First-principles data

copper(II) selenide [P4/nmm], under uniaxial strain of -0.8% in the [110] direction by PBE+D3(BJ) (remark: without LO-TO splitting) → highest phonon wavenumber at q = 0 (without LO–TO splitting) 239 cm⁻¹; vs measured: unstrained CuSe (hexagonal CuSe, P63/mmc): highest zone-centre phonon 262 cm⁻¹ (powder, micro-Raman spectroscopy)
LuAP [P63/mmc] by GGA-PBEsol (remark: without LO-TO splitting) → highest phonon wavenumber at q = 0 (without LO–TO splitting) 826 cm⁻¹
zinc selenide, +1.5% equibiaxial strain in (001) by GGA-PBEsol (remark: without LO-TO splitting) → highest phonon wavenumber at q = 0 (without LO–TO splitting) 207 cm⁻¹; vs measured: unstrained ZnSe (zinc blende, F-43m): highest zone-centre phonon 205 cm⁻¹ (powder, 300 K, Raman scattering)
wurtzite SiGe, +3% equibiaxial strain in (0001) by Tersoff (force field) (remark: without LO-TO splitting) → highest phonon wavenumber at q = 0 (without LO–TO splitting) 432 cm⁻¹; vs measured: Si0.5Ge0.5 (diamond-type random alloy, Fd-3m): highest zone-centre phonon 490 cm⁻¹ (film, 300 K, Raman scattering)